Calculated properties

At the r²SCAN+rVV10 level, L12 Pd₃Au (remark: doubtful) shows a density of states N(E) averaged over approximately E_F ± 0.4 eV of 1.085 states/eV per atom.
At the r²SCAN+D3(BJ) level, TiMoS₂Se₂ (space group P3m1) shows a density of states N(E) averaged over approximately E_F ± 0.4 eV of 0.272 states/eV per atom.
According to r2SCAN meta-GGA, hcp Al (space group P63/mmc) has a density of states N(E) averaged over approximately E_F ± 0.4 eV of 0.381 states/eV per atom.
According to LAK, As substituting for Si (next to 3 Mn and 6 Sc) in ScMnSi (space group P-62m) (16.7% As) has a density of states N(E) averaged over approximately E_F ± 0.4 eV of 0.534 states/eV per atom, a near-E_F spin polarization of -15.46 %, a total magnetization of the cell of 14.94 Bohr magnetons and a largest local magnetic moment (spin contribution) of 3.002 Bohr magnetons.
According to PW91, molybdenum replacing tantalum (site 3 of 3) in Ta₅NbC₆ (space group Pmmm) (doped with 20% molybdenum) has a density of states N(E) averaged over approximately E_F ± 0.4 eV of 0.383 states/eV per atom.
According to revTPSS, TiNi (space group P4/mmm) has a density of states N(E) averaged over approximately E_F ± 0.4 eV of 1.378 states/eV per atom, an isotropically averaged Drude plasma energy of 5.785 eV, an ω_p (basal plane) of 5.708 eV, a ħω_p,c of 5.934 eV, a direction-averaged ρλ of 5.364 10⁻¹⁶ Ω m² and a ρλ figure of merit for basal-plane transport of 5.459 10⁻¹⁶ Ω m².
At the DFT (PBE) level, CoCuAl₂ (space group P4/mmm) shows a density of states N(E) averaged over approximately E_F ± 0.4 eV of 0.383 states/eV per atom, a near-E_F spin polarization of -0.05 % and a largest local magnetic moment (spin contribution) of 0.521 Bohr magnetons.
At the PBE+D3(BJ) level, Ba₂CaPbO (space group P4/mmm) shows a density of states N(E) averaged over approximately E_F ± 0.4 eV of 0.245 states/eV per atom, a Voigt–Reuss–Hill shear modulus of 27.12 GPa, an E_Hill of 66.35 GPa and a maximum phonon frequency at Γ (simulation cell) of 229.3 cm^-1.
According to PW91, TaNbC (space group P3m1) has a density of states N(E) averaged over approximately E_F ± 0.4 eV of 0.368 states/eV per atom.
At the r2SCAN meta-GGA level, TiNi₂Al (space group Fm-3m) shows a density of states N(E) averaged over approximately E_F ± 0.4 eV of 0.749 states/eV per atom.
At the DFT (PBE) level, neutral antisite vanadium on the silicon sublattice in VSi₂ (space group P3₁12) (calculated in a cell of 27 atoms) shows a density of states N(E) averaged over approximately E_F ± 0.4 eV of 0.492 states/eV per atom.
According to AM05, gold replacing palladium (next to 2 In, 3 Mn, 1 Pd and 6 Rh) in MnRh₂Pd₂In (space group Pm) (doped with 25% gold) has a density of states N(E) averaged over approximately E_F ± 0.4 eV of 0.853 states/eV per atom, a near-E_F spin polarization of 22.28 %, a total magnetization of the cell of 7.48 Bohr magnetons and a largest local magnetic moment (spin contribution) of 3.568 Bohr magnetons.
At the r2SCAN meta-GGA level, a neutral nitrogen vacancy (next to 4 Ti and 2 Zr) in ZrTi₃N₄ (space group Cmmm) (calculated in a cell of 32 atoms) shows a density of states N(E) averaged over approximately E_F ± 0.4 eV of 0.410 states/eV per atom.
According to DFT (PBEsol), aluminum replacing cobalt (site 3 of 6) in Co₃Zn₂ (space group P3m1) (doped with 16.7% aluminum) has a density of states N(E) averaged over approximately E_F ± 0.4 eV of 0.830 states/eV per atom, a near-E_F spin polarization of -40.01 % and a largest local magnetic moment (spin contribution) of 1.616 Bohr magnetons.
At the DFT (PBEsol) level, gallium replacing silicon (12-fold site) in TaTi₅C₄Si₂ (space group P3m1) (doped with 25% gallium) shows a density of states N(E) averaged over approximately E_F ± 0.4 eV of 0.306 states/eV per atom.
According to r²SCAN+D3(BJ), bismuth replacing tellurium (site 2 of 4) in MoSTe (space group Pm) (doped with 12.5% bismuth) has a density of states N(E) averaged over approximately E_F ± 0.4 eV of 0.372 states/eV per atom.
At the revTPSS level, Ni₄GeSi₃ (space group Pm) shows a density of states N(E) averaged over approximately E_F ± 0.4 eV of 0.301 states/eV per atom.
According to WC, bismuth replacing germanium (7-fold site) in Pt₃Ge₂ (space group Cmcm) (doped with 25% bismuth) has a density of states N(E) averaged over approximately E_F ± 0.4 eV of 0.377 states/eV per atom.
At the PBEsol+SOC level, Hf₄C₃N (space group Pm-3m) shows a density of states N(E) averaged over approximately E_F ± 0.4 eV of 0.185 states/eV per atom.
According to r2SCAN meta-GGA, boron replacing carbon (next to 3 Ti and 3 Zr) in TiZrCN (space group R3m) (1 out of 8) has a density of states N(E) averaged over approximately E_F ± 0.4 eV of 0.316 states/eV per atom.
At the DFT (PBE) level, C14 Laves phase TiFe₂ shows a density of states N(E) averaged over approximately E_F ± 0.4 eV of 1.252 states/eV per atom, a near-E_F spin polarization of -10.28 % and a largest local magnetic moment (spin contribution) of 0.834 Bohr magnetons. Experimentally, TiFe2 (P63/mmc) has an ordered moment of 1.4 μB (for Fe, the largest, on the 6h site, at 4 K).
At the DFT-LDA level, phosphorus replacing sulfur in HfSTe (space group P3m1) (1 out of 9) shows a density of states N(E) averaged over approximately E_F ± 0.4 eV of 0.159 states/eV per atom.
According to MS2, Mo₃Ru₅ (space group Pmm2) (biaxial ε_∥ = +3% in (001) ∥ {10-10}_hex of the parent lattice) has a density of states N(E) averaged over approximately E_F ± 0.4 eV of 1.025 states/eV per atom.
At the r2SCAN meta-GGA level, P substituting for C in Zr2CS MAX phase (space group P63/mmc) (1 in 8) shows a density of states N(E) averaged over approximately E_F ± 0.4 eV of 0.257 states/eV per atom.